Experiment gives SrTiO3 (Pm-3m) a smallest direct gap of 3.75 eV (cubic perovskite, Γ-Γ). HSE06 gives cubic strontium titanate a theoretical direct band gap of 3.623 eV.

Experiment gives unstrained SiC (4H, P63mc) a band gap of 3.2 eV (scanning tunnelling spectroscopy). GW (G₀W₀@PBEsol) predicts that 4H-silicon carbide (+3% isotropic strain within the (0001) plane) has a theoretical band gap Eg of 2.8 eV.

r2SCAN gives ordered In0.5Al0.5N (space group No. 187) a volume per atom of 13 Å³ per atom.

r²SCAN+SOC predicts that HfSn2 (space group P6222) (+2.4% biaxial strain in the (0001) plane, other dimensions held) has a theoretical band gap Eg of 0.0 eV.

HSE06@PBE gives K2Na2OI2 (space group No. 139) a theoretical band gap Eg of 3.0 eV.

PBE predicts that B82 Ni2In (remark: doubtful) has a D(E) averaged from about 0.2 eV below to about 0.2 eV above EF of 0.631 states/eV per atom.

r2SCAN gives Cs3BrI2 (space group I4/mmm) a harmonic average of the effective mass of holes over crystal directions of 1.355 m_0.

PBE predicts that TaZr3C4 (space group No. 187) has a ΔHf of -0.6 eV/atom.

r²SCAN+rVV10 predicts that ThNi2P2 (space group P4/nmm) has a D(E) averaged from about 0.2 eV below to about 0.2 eV above EF of 0.418 states/eV per atom.

r2SCAN predicts that ZnHfO3 (space group Cm) (remark: doubtful: it includes the strain energy of another functional's geometry) has a ΔHf of -2.7 eV/atom.

AM05 predicts that KScCo2O6 (space group P4/mmm) (remark: doubtful: it includes the strain energy of another functional's geometry) has a ΔHf of -1.5 eV/atom.

Measurements on CuGaO2 (R-3m) find a volume of 11.32 Å³/atom (diffraction). PBEsol+D3(BJ) predicts that 2H delafossite copper gallium oxide has a volume per atom of 11 Å³ per atom.

PBE predicts that ordered W0.5Mo1.5N (space group No. 8) (-4.5% isotropic strain within the (001) plane) has a D(E) averaged from about 0.4 eV below to about 0.4 eV above EF of 0.533 states/eV per atom, an E_strained − E_unstrained of 67.17 meV atom⁻¹ and an avg. in-plane stress (+ = tension) of -21.23 GPa.

LDA predicts that Na5LiSe6 (space group No. 189) (+0.8% strain applied along the [001] axis) has a D(E) averaged from about 0.4 eV below to about 0.4 eV above EF of 0.313 states/eV per atom.

PBEsol predicts that InY2AlN4 (space group P-4m2) (+1% uniaxial strain along [100], other dimensions held) (remark: doubtful: the gap is so narrow that the bands may be crossed or inverted) has a theoretical direct band gap of 0.767 eV.

PBEsol predicts that VRh3 (space group No. 221) (+2.4% strain along the [001] axis, no transverse cell relaxation) has an average nearest-neighbor distance of 2.662 angstrom, a shortest center-to-vertex distance in the V coordination polyhedron of 2.662 angstrom and a maximum first-shell bond length around vanadium of 2.695 angstrom.